Computed values

crystal, symmetry, case, observed, method, remark, result
Ca3Hg2P4, C2/m, -, -, r2SCAN, -, mean nearest-neighbour (NN) distance of phosphorus for a coordination number of 6 2.822 angstrom
Ga4AlSb5, "Cm, no. 8", "V_Sb^× (site 4 of 5), 30-atom supercell, elemental reference states", -, LDA, doubtful: it includes the strain energy of another functional's geometry, energy of formation 3.12 eV
RuPt6Pd, "P4/mmm, no. 123", -, -, r2SCAN-L, -, mean density of states in a window of roughly ±0.4 eV centred on EF 1.433 states/eV per atom
Ba2Au2SnAs(11-20), "P-6m2, no. 187", film 6.9 angstroms in thickness, -, r2SCAN, -, mean density of states in a window of roughly ±0.2 eV centred on EF 0.759 states/eV per atom
Pt2Ge, "P31m, no. 157", "Cu_Ge (site 1 of 2), 1-in-9 replacement", -, r2SCAN, -, mean density of states in a window of roughly ±0.4 eV centred on EF 0.394 states/eV per atom
Nb3S4, P63/m, -, -, TM, -, mean density of states in a window of roughly ±0.4 eV centred on EF 0.446 states/eV per atom
Zr3TiN4, "P-1, no. 2", "C_N (next to 1 Ti and 5 Zr), 1-in-16 replacement", -, r2SCAN, -, energy of substitution 1.51 eV
SnZnTe2, "P63mc, no. 186", "two-dimensional crystal, 1-layer", -, PET-OMAD-S+D3(BJ) (machine-learned potential), -, energy of cleavage 0.58 J m-2
Mn3Pt, "Pm-3m, no. 221", -, "ordered moment 3 μB (for Mn, give or take 0.3, at 77 K, by neutron diffraction, on a powder)", HSE06, -, mean density of states in a window of roughly ±0.4 eV centred on EF 0.418 states/eV per atom; spin polarization near EF -39.03 %; maximum spin magnetic moment on a single atom 4.364 Bohr magnetons
Hf2PdCu2, P4/mbm, "Ag substituting for Pd, 1 in 6", -, HSE12s, -, mean density of states in a window of roughly ±0.4 eV centred on EF 0.668 states/eV per atom
Sc2Ag2C, -, "thin (11-20)-oriented layer, thickness ≈ 10 Å, indices referred to the ordered cell, Lu substituted for the outermost Sc", -, PBEsol, -, mean density of states in a window of roughly ±0.2 eV centred on EF 0.481 states/eV per atom
BiRhF6, "R-3, no. 148", -, -, HSE06, -, calculated widest DOS gap near the Fermi level EF 3.692 eV; calculated energy of the lowest unoccupied state relative to the highest occupied state 3.692 eV
Ta7NbN8, "P-6m2, no. 187", -, -, r2SCAN+D3(BJ)+SOC, -, mean density of states in a window of roughly ±0.4 eV centred on EF 0.158 states/eV per atom; enthalpy of mixing ΔH_mix from the P63/mmc end members NbN and TaN -1.913 meV atom⁻¹
Cs2SiH2F4, "C2/m, no. 12", -, -, SevenNet-l3i5 (machine-learned potential), without LO-TO splitting, top zone-centre optical mode 2453 cm⁻¹
Y3Pt2Au3, "P31m, no. 157", -, -, PBEsol, -, mean density of states in a window of roughly ±0.4 eV centred on EF 0.559 states/eV per atom
AlGa3TeS2Se, "Cm, no. 8", -, -, rev-vdW-DF2, -, density 4.239 g/cc; average distance from each atom to its closest neighbor 2.426 angstrom; cell length a 32.70 angstrom; length of lattice vector b 3.785 angstrom; c lattice constant 6.487 angstrom; interaxial angle β in the conventional cell 98.47 deg